Si3GeO8 [P3] by MACE-MPA-0 (machine-learned potential) -> highest Gamma-point phonon wavenumber of the calculated cell 1194 cm^-1
zincblende GaN(110) slab [F-43m, cubic], 9.7 Å thick film by HSE06@PBE -> E_vac − E_CBM 4.03 eV [experiment: GaN (P63mc): electron affinity 4.1 eV]
Co4Pt2Ni [C2/m] by optB88-vdW (remark: doubtful: it includes the strain energy of another functional's geometry) -> ΔHf 0.02 eV per atom
tetragonal ordered Ba0.5Sr0.5O(110) slab [P4/mmm, tetragonal], 10.9 Å thick film by PBE+rVV10L -> valence band maximum below the vacuum level 3.11 eV
monoclinic NbWS2Se2 [Cm, monoclinic], two-dimensional structure, 1 layer thick by optB88-vdW -> ΔHf -0.82 eV per atom
orthorhombic In2AlN3 [Cmc21, orthorhombic], neutral In_i defect, 24 atoms per supercell by PBEsol -> largest atomic shift in the host crystal 1.926 angstrom
monoclinic Ge2Sb2Te5(010) slab [Cm, monoclinic], 6.0 Å thick film by PBEsol -> E_vac − E_CBM 3.94 eV
Si4C [R3m], (11-20) surface, 5.2 Å film by LDA -> DOS within ~0.2 eV of EF 0.167 states/eV per atom
orthorhombic ordered Mg0.5Zn0.5O [Cmmm, orthorhombic], neutral V_O defect (site 1 of 2), 32-atom host supercell, chemical potentials taken from the elemental phases by r2SCAN -> energy of formation 5.23 eV
orthorhombic Ti2SnO6 [C222, orthorhombic] by WC -> highest Gamma-point phonon wavenumber of the calculated cell 965.2 cm^-1
Ti3O5, (001) surface slab, thickness ≈ 10 Å by PBEsol -> DOS within ~0.2 eV of EF 0.474 states/eV per atom, maximum local spin moment 0.000 Bohr magnetons
monoclinic MgZn2CdO4 [Pm, monoclinic] by PBEsol -> bulk modulus K 125 GPa
α-BeCl2 by r2SCAN+D3(BJ) -> crystal density 2.049 g/cm³, mean nearest-neighbor separation 2.026 angstrom, cell length b 9.684 angstrom, c 5.201 angstrom, Cl–neighbour distance averaged over the 2 closest atoms 2.026 angstrom [experiment: density 1.899 g/cm³ (orthorhombic, 298 K), a = 5.285, b = 9.807, c = 5.227 Å (diffraction, on the paper's own axes)]
InAlTe2 [P-6m2] by PBE+D3(BJ) -> crystal density 5.049 g/cm³, mean nearest-neighbor separation 2.717 angstrom, a-axis length 4.186 angstrom, c 17.21 angstrom, Al–neighbour distance averaged over the 4 closest atoms 2.669 angstrom
NaLiBa6N2 [P-6m2] by r2SCAN -> DOS within ~0.4 eV of EF 0.719 states/eV per atom
rocksalt SnAs, neutral As_Sn defect, As-rich case, periodic cell with 32 atoms by LDA (remark: doubtful: it includes the strain energy of another functional's geometry) -> energy of formation 0.35 eV